Calculated properties

According to DFT (LDA), AsIInSc in P$\bar{6}$m2 has a mean atomic volume of 29.1 A^3/atom. According to MACE-MPA-0 (machine-learned potential), Sc5InN6 in P2/m (-2% uniaxial strain along [010]) has a mean atomic volume of 11.6 A^3/atom. At the PET-OMat-S (machine-learned potential) level, Y2O3 in P-4m2 shows a mean atomic volume of 15.9 A^3/atom. Measurements on Y2O3 (Ia-3) find a volume of 14.81 Å³/atom (diffraction). At the r2SCAN+rVV10 level, S in P3$_1$21 shows a mean atomic volume of 24.6 A^3/atom. Measurements on S (Fddd) find a volume of 25.78 Å³/atom (diffraction).